According to PBEsol, RbAlSe2O8 (P-3m1) (remark: doubtful) has a mh* (harmonic average over directions) of 2.480 m_e.
According to HSE06, ordered In2Se0.5S0.5 (P-3m1, trigonal) has a computed energy band gap of 0.0 eV.
At the MACE-MPA-0 (machine-learned potential) level, Ta3Ni4Cu (Pmmm) shows a bulk elastic modulus of 190 GPa.
According to HSE06, Lu5FeAg4 (P4/mmm) has a density of states N(E) averaged over approximately EF ± 0.2 eV of 0.459 states/eV per atom, a DOS spin polarization near EF of 6.68 % and a maximum site-projected spin moment of 3.384 Bohr magnetons.
At the PBEsol level, AuPTe (Cm, monoclinic) (+2.4% axial strain in the [010] direction) shows a maximum first-shell Au–neighbour separation r_max of 3.111 Å and a mean lateral strain ε_lat of -0.979 %.
In experiments on Cr3Ir (Pm-3n), the volume is 12.71 Å³/atom (diffraction). According to SCAN, Cr3Ir (Pm-3n) has an average volume per atom of 12 Å³ per atom.
According to r2SCAN, HfZr2NiSi4 (Pm, monoclinic) (-2.25% biaxial strain parallel to (010)) has a lattice parameter a of 4.973 Å, a unit-cell edge length b of 3.820 Å, a c of 6.912 Å, a density ρ of 6.818 g cm⁻³, an average nearest-neighbor distance ⟨dNN⟩ of 2.471 Å and a minimum distance from Si to its nearest neighbors of 2.265 Å.
Experimentally, Co2B (I4/mcm) has a saturation moment per atom of 0.5222 μB (single crystal, easy-axis spontaneous magnetization from Arrott-Belov plots). At the r²SCAN-L level, Co2B (P63/mmc, hexagonal) shows a magnetization M of 0.7 μB/atom.
As measured, unstrained GaP0.2As0.8 (alloy, F-43m) has a band gap of 1.65 eV (300 K, direct, electroreflectance). According to MS-PBEl, Ga5PAs4 (R-3m) (on the lattice of In5PAs4) has a computed energy band gap of 0.0 eV.
At the PBEsol level, Ti4NiAu3 (P4/mmm) shows a formation energy from the elements of -0.4 eV atom⁻¹.
At the MACE-MPA-0 (machine-learned potential) level, BeAg2GeTe3S (P1, triclinic) shows a GH of 14.47 GPa, a VRH-averaged elastic modulus E of 39.03 GPa, a νH of 0.349, a longitudinal wave velocity of the polycrystalline aggregate of 3.364 km s⁻¹, a transverse wave speed cT in a polycrystalline solid of 1.620 km s⁻¹ and a θD from elastic constants of 181.1 K.
At the MACE-MPA-0 (machine-learned potential) level, ScOF (R-3m, rhombohedral) shows an elastic stiffness coefficient c44 of 119.7 GPa, a νH of 0.286, a longitudinal wave velocity of the polycrystalline aggregate of 7.753 km s⁻¹, a transverse wave speed cT in a polycrystalline solid of 4.247 km s⁻¹ and a θD from elastic constants of 632.0 K.
According to SevenNet-0 (machine-learned potential), Ba2ScTaO6 (P4/mmm) has a frequency of the lowest Γ-point optical mode (negative values denote imaginary frequencies) of -97.68 cm-1.
According to HSE06, In2Al4PSb5 (Cm, monoclinic) (-2.4% biaxial strain parallel to (001)) has a computed lowest direct bandgap of 1.061 eV, an energy relative to the unstrained structure of 13.11 meV per atom and a mean in-plane normal stress in the tension-positive convention of -3.131 GPa.
According to PBEsol, ScCoNiGe2 (I-4m2, tetragonal) has a computed energy band gap of 0.0 eV.
At the r2SCAN level, CoBiO (R-3m) shows an average volume per atom of 17 Å³ per atom.
At the LDA (VWN) level, HfCo6Ge6 (P6/mmm, hexagonal) shows a density of states N(E) averaged over approximately EF ± 0.4 eV of 0.715 states/eV per atom.
According to PET-OMat-S (machine-learned potential), Mo2Pd2GeSi (Pmc21, orthorhombic) has an average volume per atom of 15 Å³ per atom.
According to HSE06, FrAgSnCl2F4 (C2, monoclinic) (+0.8% biaxial strain parallel to (001)) has a lattice parameter a of 6.715 Å, a unit-cell edge length b of 10.83 Å, a c of 6.742 Å, a density ρ of 4.098 g cm⁻³, an average nearest-neighbor distance ⟨dNN⟩ of 2.274 Å and a minimum distance from Cl to its nearest neighbors of 2.445 Å.
According to LDA, ordered Sn0.5Ge0.125Si0.375 (Amm2, orthorhombic) (remark: doubtful: it includes the strain energy of another functional's geometry) has a formation energy from the elements of 0.1 eV atom⁻¹.
According to HSE06+D3, CH4N2S (P21/c, monoclinic) has a me* of 1.11 m_e.
At the PBEsol level, Hf2N (I41/amd, tetragonal) (+1.6% axial strain in the [110] direction) shows a density of states N(E) averaged over approximately EF ± 0.2 eV of 0.423 states/eV per atom, an energy relative to the unstrained structure of 2.600 meV per atom and a uniaxial normal stress (compression negative) of 3.485 GPa.
According to LDA, Sn2BAs (Cmcm, orthorhombic) (remark: doubtful: it includes the strain energy of another functional's geometry) has a formation energy from the elements of 0.3 eV atom⁻¹.
At the r2SCAN level, ordered ZnGa0.5Al0.5 (C2/m, monoclinic) shows a minimum distance from Al to its nearest neighbors of 2.737 Å and a maximum first-shell Al–neighbour separation r_max of 2.839 Å.
According to PBEsol, ordered CdSe0.75Te0.25 (Cm, monoclinic) (-1.2% biaxial strain parallel to (100)) has an average volume per atom of 29 Å³ per atom.
According to PET-OMat-S+D3(BJ) (machine-learned potential), PbI4 (I-42m) has an average volume per atom of 43 Å³ per atom.
According to PBEsol, UCd2O5 (C2/c, monoclinic) (+2% biaxial strain parallel to (001)) has a computed energy band gap of 1.9 eV.
At the SevenNet-l3i5 (machine-learned potential) level, Cr5Si (Cmmm) (remark: without LO-TO splitting) shows an ω_max(Γ) of 342 cm-1.
At the PET-OMat-S (machine-learned potential) level, Mn2Co3Al (Cmmm, orthorhombic) (+1% axial strain in the [001] direction) shows an average volume per atom of 12 Å³ per atom.
According to r2SCAN, Cs2BaCd2Se4 (C2/m, monoclinic) has an average volume per atom of 36 Å³ per atom.
Measurements on Co0.6Ni0.4 (alloy, Fm-3m) find a saturation moment per atom of 1.33 μB. At the PBEsol level, Ni2Co3 (I4/mmm, tetragonal) shows a magnetization M of 1.2 μB/atom.
According to HISS, SnPt2STe4Se (Cm, monoclinic) (+3% [001]/[010] shear strain) has a computed energy band gap of 0.0 eV.